Computed values

1. orthorhombic CrCoBr4 (space group Cmmm), 4 GPa: r2SCAN DOS within ~0.2 eV of EF 0.435 states/eV per atom, spin polarization near the Fermi level 100 %, highest spin magnetic moment among all atomic sites 3.210 μ_B
2. monoclinic TlNiPO4 (space group C2/c): r2SCAN theoretical band gap on the k-point mesh, which may exceed the true gap (0 if below 0.1 eV) 2.28 eV
3. monoclinic ZrSi3O8 (space group C2): PBE enthalpy of formation -2.7 eV per atom
4. tetragonal Cr2As (space group P4/nmm): PET-OMat-S (machine-learned potential) volume per atom 13 Å^3/atom [measured: volume 13.64 Å³/atom (diffraction)]
5. hexagonal Ta2NbN3 (space group P-6): LDA (remark: doubtful) DOS within ~0.2 eV of EF 0.104 states/eV per atom
6. trigonal YScAlN3 (space group P3m1): GW (G0W0 from PBE) theoretical lowest direct bandgap 2.292 eV
7. monoclinic Ga4AlP3As2 (space group Cm): PBEsol volume per atom 21 Å^3/atom
8. Eu3STe2 (space group P-3m1): SevenNet-l3i5 (machine-learned potential) enthalpy of formation -1.8 eV per atom
9. tetragonal CoRh2NiAl4 (space group I4mm): SevenNet-l3i5 (machine-learned potential) volume per atom 13 Å^3/atom
10. cubic Al4AsP3 (space group P-43m): HSEsol theoretical band-gap energy 1.9 eV
11. orthorhombic CuAuBrI (space group Pmm2): PBEsol (remark: doubtful) cell length c 6.044 Å
12. β-GaS (space group P63/mmc), +3% biaxial strain in the (0001) plane: PBEsol+D3(BJ) (remark: without LO-TO splitting) maximum zone-center phonon frequency (no LO-TO splitting) 358 cm^-1 [measured: unstrained GaS (β, P63/mmc): highest zone-centre phonon 359.9 cm⁻¹ (298 K, A1g mode, Raman)]